Formula; Space group; System; Theory; Result; measured
GdZnSi; P-6m2, No. 187; -; PBEsol+SOC; theoretical band gap Eg 0.00 eV; -
Sr2SiO4; I4/mmm, No. 139; -; vdW-DF-C09; formation energy -3.17 eV/atom; Sr2SiO4 (phase not stated): formation enthalpy = -2304.5 kJ/mol (298 K)
CuGa2Te4; I-42m, No. 121; relaxed from I-42m; DFT-LDA; formation energy -0.21 eV/atom; -
FeAu; R-3m, No. 166; FM spin arrangement; GGA-PBEsol; "average DOS within approximately ±0.4 eV of the Fermi level 0.916 states/eV per atom; spin polarization near the Fermi level -68.31 %; largest local magnetic moment (spin contribution) 2.808 μB"; FeAu (P4/mmm): ordered moment = 2.5 μB (film, for Fe)
Sc6O6SeS2; P-31m; -; r2SCAN meta-GGA; "orientationally averaged effective hole mass (harmonic average) 0.644 m_0; shear modulus (VRH average) 78.12 GPa; E_Hill 198.6 GPa; C11 238.0 GPa; C12 100.2 GPa"; -
SnGe; F-43m; -; DFT-LDA; "average DOS within approximately ±0.2 eV of the Fermi level 0.020 states/eV per atom; shear modulus (VRH average) 37.39 GPa; E_Hill 91.70 GPa; energy relative to the P21 phase -89.04 meV/atom; Poisson's ratio (Voigt–Reuss–Hill average) 0.226; empirical-model Hv 5.645 GPa"; -
CuCNO; P63mc, No. 186; -; GGA-PBEsol; formation energy -0.12 eV/atom; -
BaLaFeBiO6; Cm, No. 8; -; BLYP; "average DOS within approximately ±0.2 eV of the Fermi level 0.126 states/eV per atom; spin polarization near the Fermi level 76.29 %; largest local magnetic moment (spin contribution) 3.391 μB"; -